Simulation summary

| Formula | Space group | System | observed | Functional | Remark | Highest Γ-point phonon frequency [cm⁻¹] |
|---|---|---|---|---|---|---|
| GdPtBi intermetallic | F-43m | - | highest zone-centre phonon = 140 cm⁻¹ (half-Heusler, single crystal, approximate, infrared-active transverse mode, 10-300 K, infrared reflectivity) | DFT (PBEsol) | without LO-TO splitting | 131 |
| cubic silver oxide | Pn-3m | +1.6% biaxial strain in the (001) plane, other dimensions held | unstrained Ag2O (Pn-3m): highest zone-centre phonon = 540 cm⁻¹ (powder, 300 K, far-infrared absorption) | DFT-LDA | without LO-TO splitting | 569 |
| hafnium tungsten carbide Hf2WC3 | I4/mmm | - | - | PET-OMat-S (machine-learned potential) | without LO-TO splitting | 675 |
| epsilon-FeSi | P213 | - | highest zone-centre phonon = 466 cm⁻¹ (cubic, single crystal, 20 K, infrared reflectivity with Kramers-Kronig analysis) | r2SCAN meta-GGA | without LO-TO splitting | 489 |
| diphosphorus triselenide (P2Se3) | P21/c | - | - | PBE+D3(BJ) | without LO-TO splitting | 383 |
| FeCo2Ni intermetallic | P4mm | - | - | SevenNet-0 (machine-learned potential) | without LO-TO splitting | 285 |
| cadmium beryllium fluoride CdBeF4 | Cmmm | - | - | PET-MAD-S 1.6 (machine-learned potential) | without LO-TO splitting | 815 |
| ordered Na2S0.5Se0.5 | P4/mmm | +2% biaxial strain in the (001) plane | - | r2SCAN+D3(BJ) | without LO-TO splitting | 247 |